Computed values

| Crystal | Symmetry | Case | Functional | Result | observed |
|---|---|---|---|---|---|
| Lu2O3 | R-3c, rhombohedral | non-spin-polarized | r2SCAN+U | volume per atom 13.6 Å³/atom | Lu2O3 (I213): volume = 14.02 Å³/atom (diffraction) |
| BrCl3Tl4 | Pmmm, orthorhombic | - | r2SCAN+rVV10 | density 7.39 g/cm3; ΔE vs. competing phases 4 meV atom⁻¹; cohesive energy 3.00 eV atom⁻¹ | - |
| CoCsF7Ni | P4mm, tetragonal | - | r2SCAN+U | maximum atomic magnetic moment μ_max 3.07 Bohr magnetons; J_s 0.00 T; energetic preference for ferromagnetism over the lowest-lying alternative ordering -31 meV per magnetic atom | - |
| F7Mg2Rb3 | I4/mmm, tetragonal | - | PBE | formation energy from the elements -3.15 eV atom⁻¹ | - |
| IrNb6Rh | Pm-3, cubic | - | r²SCAN | theoretical band gap E_g 0.00 eV | - |
| BaCdPb | P-6m2, hexagonal | - | r²SCAN | bulk elastic modulus 31 GPa | - |
| RbCoO2 | I-42d | - | r²SCAN | density 4.61 g/cm3; ΔE vs. competing phases 8 meV atom⁻¹; cohesive energy 4.22 eV atom⁻¹ | RbCoO2 (orthorhombic, Pbca): density = 4.46 g/cm³ (powder, directly measured, not X-ray density) |
| Rh3Te4 | R-3m, rhombohedral | - | r2SCAN+rVV10 | theoretical band gap E_g 0.00 eV | Rh3Te4 (Cr3S4 type, C2/m): band gap = 0 eV (metallic, no gap) |